Simulation summary

compound, symmetry, system, method, remark, result, expt.
Ba₂SnTiO₆, No. 225, "(001)-plane biaxial strain: +2%, cell clamped out of plane", PBE, -, "energy relative to the unstrained cell 10.78 meV/atom; mean in-plane stress, positive in tension 6.248 GPa", -
AgAlMo₂O₈, No. 3, -1.5% equibiaxial strain in (001), PBE, -, calculated smallest direct gap 0.987 eV, -
CdPtAs2, R3m, on the lattice of MgPtAs2, r2SCAN, -, calculated band gap 0.00 eV, -
SnPbSeTe, P21/m, +1.2% biaxial strain in the (100) plane, PBEsol, -, longest distance from Te to its first shell of neighbours 3.279 Å; strain normal to the (100) plane -0.770 %, -
Y₃NiAlS₇, No. 173, opposite spins on successive (0001) layers, PBE, -, magnetic moment 0.00 μB/atom, -
beta-Si₃N₄, -, +1.5% equibiaxial strain in (0001), mBJ, -, calculated smallest direct gap 5.737 eV, "unstrained Si3N4 (cubic spinel, Fd-3m): band gap 4.8 eV (powder, soft X-ray absorption and emission spectroscopy)"
Fe2Co3Ni3, Pmmm, -1.2% uniaxial strain along [100], PBE, -, "density of states within about 0.2 eV of the Fermi level 0.843 states/eV per atom; spin polarisation near the Fermi level -63.08 %; largest spin moment on one atom 2.704 μB; energy relative to the unstrained cell 0.684 meV/atom; uniaxial stress, positive in tension -1.492 GPa", -
Nb2W2S7Se, P3m1, +3% uniaxial strain along [1-100], PBE+D3(BJ), -, lattice constant a 3.302 Å; lattice constant c 24.13 Å; density 6.364 g/cm³; mean distance to the nearest neighbour 2.446 Å; shortest distance from Se to its first shell of neighbours 2.574 Å; longest distance from Se to its first shell of neighbours 2.593 Å, -
FeB-type HfSi, -, "[001], [010] shear strain component = +4.5%", LDA (VWN), -, calculated band gap 0.00 eV, -
HfSn₂GeO₈, No. 47, "(100)-plane biaxial strain: +1.6%, cell clamped out of plane", r2SCAN, -, "energy relative to the unstrained cell 7.828 meV/atom; mean in-plane stress, positive in tension 6.883 GPa", -
ordered PbS₀.₂Te₀.₈, No. 139, +2% equibiaxial strain in (001), GFN1-xTB (tight binding), -, "energy relative to the unstrained cell 17.94 meV/atom; mean in-plane stress, positive in tension 4.844 GPa", -
zinc-blende SnC, F-43m, -, LDA, -, energy relative to the Imm2 structure -260.1 meV/atom, -
Sc₂AlN₃, No. 164, fixed Sc₂GaN₃ cell, PBE, -, calculated smallest direct gap 1.866 eV, -
CoIn₃, No. 136, +0.75% equibiaxial strain in (001), AM05, -, density of states within about 0.4 eV of the Fermi level 0.447 states/eV per atom, -
ordered W₀.₅Mo₀.₅O₃, No. 25, "(010)-plane biaxial strain: +2%, cell clamped out of plane", PBEsol, doubtful, energy relative to the unstrained cell 12.21 meV/atom, -
Sr₂SnTiO₆, No. 87, "(100)-plane biaxial strain: -1.5%, cell clamped out of plane", rigid-ion Morse (force field), doubtful, "energy relative to the unstrained cell 7.266 meV/atom; mean in-plane stress, positive in tension -6.314 GPa", -
SnMoS4, P-6m2, +1% biaxial strain in the (0001) plane, LDA, -, volume 19.0 Å³/atom, -
InGaS₃, No. 148, uniaxially strained by -0.75% along [0001], PBE, -, volume 20.7 Å³/atom, -
MoSeTe, No. 187, -2% equibiaxial strain in (0001), GW (G0W0 from PBE), doubtful, calculated band gap 0.87 eV, -
Mg₂AsI, No. 160, uniaxially strained by -1.5% along [112̄0], PBE+D3(BJ), -, calculated band gap 0.72 eV, -
CrTi₃ZrN₅, No. 107, -0.8% equibiaxial strain in (001), HSE06, -, magnetic moment 0.21 μB/atom, -
ZrNbN₂, No. 123, -, PBEsol, -, density of states within about 0.2 eV of the Fermi level 0.443 states/eV per atom, -
BaSrHf₂O₆, No. 225, +1.5% equibiaxial strain in (001), PET-OMAD-S (machine-learned potential), -, volume 14.4 Å³/atom, -
La₂Mn₂O₃Se₂, No. 139, uniaxially strained by -2% along [100], LDA, -, largest spin moment on one atom 4.466 μB, "unstrained La2Mn2O3Se2 (I4/mmm): ordered moment 4.15 μB (for Mn, at 6 K, by neutron powder diffraction)"